Computed values

At the HSE06 hybrid DFT level, sodium antimonite (NaSbO₂) (#15) shows a cell length a of 7.484 Å, a cell parameter along the b axis of 7.949 Å, a c lattice constant of 5.512 Å, a mass density of 4.577 g cm⁻³, an avg. NN distance r_NN of 2.056 Å and a β (conventional cell) of 128.5 °.
When ZnS (phase not stated) is measured, the density is 4100 kg/m³ (Ag-activated scintillator). At the r2SCAN meta-GGA level, zinc sulfide (ZnS) (#156) shows a cell length a of 3.810 Å, a c lattice constant of 31.13 Å, a mass density of 4.134 g cm⁻³, an avg. NN distance r_NN of 2.333 Å, a shortest S nearest-neighbour distance of 2.333 Å and a d_max from S to its first coordination shell of 2.337 Å.
When Ba2ZnO3 (C2/c) is measured, a = 5.833, b = 11.376, c = 12.585 Å (cell quoted from Z. Anorg. Allg. Chem. 612, on the paper's own axes). At the r2SCAN meta-GGA level, Ba2ZnO3 (C2/c) shows a cell length a of 5.849 Å, a cell parameter along the b axis of 11.37 Å, a c lattice constant of 12.58 Å, a mass density of 6.167 g cm⁻³, an avg. NN distance r_NN of 2.209 Å and a β (conventional cell) of 93.30 °.
According to r2SCAN meta-GGA, CsIrS₂ (#160) has a cell length a of 3.755 Å, a c lattice constant of 22.25 Å, a mass density of 7.139 g cm⁻³ and an avg. NN distance r_NN of 2.656 Å.
Experiment gives Fe3O4 (Fd-3m) at ambient pressure a density of 5.2 g/cm³ (293 K). Experiment gives Fe3O4 (inverse spinel, Fd-3m) at ambient pressure a = 8.394 Å. At the r2SCAN meta-GGA level, magnetite (iron(II,III) oxide) (P = 5 GPa) shows a cell length a of 8.384 Å, a mass density of 5.219 g cm⁻³, an avg. NN distance r_NN of 1.946 Å, a shortest O nearest-neighbour distance of 1.906 Å, a d_max from O to its first coordination shell of 2.045 Å and a ΔV/V of -2.353 %.
As measured, BaWO4 (tetragonal, I41/a) at ambient pressure has a = 5.613, c = 12.72 Å and a density of 6.4 g/cm³. At the r2SCAN meta-GGA level, tetragonal barium tungstate (P = 3 GPa) shows a cell length a of 5.580 Å, a c lattice constant of 12.43 Å, a mass density of 6.612 g cm⁻³, an avg. NN distance r_NN of 1.933 Å, a shortest W nearest-neighbour distance of 1.780 Å and a d_max from W to its first coordination shell of 1.780 Å.
According to r2SCAN meta-GGA, In5P2Sb3 (Imm2) has a cell length a of 4.449 Å, a cell parameter along the b axis of 22.23 Å, a c lattice constant of 6.287 Å, a mass density of 5.348 g cm⁻³ and an avg. NN distance r_NN of 2.649 Å.
According to r2SCAN meta-GGA, LaCuAl₂Ga (#107) has a cell length a of 4.240 Å, a c lattice constant of 10.73 Å, a mass density of 5.616 g cm⁻³, an avg. NN distance r_NN of 2.597 Å, a shortest Al nearest-neighbour distance of 2.464 Å and a d_max from Al to its first coordination shell of 2.998 Å.
At the r2SCAN meta-GGA level, Ti₂MoGeSi₅ (#5) shows a cell length a of 4.718 Å, a cell parameter along the b axis of 8.194 Å, a c lattice constant of 6.516 Å, a mass density of 5.335 g cm⁻³, an avg. NN distance r_NN of 2.541 Å and a β (conventional cell) of 90.04 °.
According to r2SCAN meta-GGA, Au₃Cu₅ (#65) has a cell length a of 7.475 Å, a cell parameter along the b axis of 7.721 Å, a c lattice constant of 3.833 Å, a mass density of 13.64 g cm⁻³, an avg. NN distance r_NN of 2.638 Å and an average distance from Au to its 12 nearest neighbors of 2.704 Å.
According to HSE06 hybrid DFT, ordered BaSe₀.₂₅Te₀.₇₅ (#65) has a cell length a of 9.829 Å, a cell parameter along the b axis of 13.89 Å, a c lattice constant of 4.907 Å, a mass density of 5.012 g cm⁻³ and an avg. NN distance r_NN of 3.438 Å.
At the r2SCAN meta-GGA level, HfZrTi2N4 (Cmmm) shows a cell length a of 6.258 Å, a cell parameter along the b axis of 8.826 Å, a c lattice constant of 3.128 Å, a mass density of 8.101 g cm⁻³ and an avg. NN distance r_NN of 2.198 Å.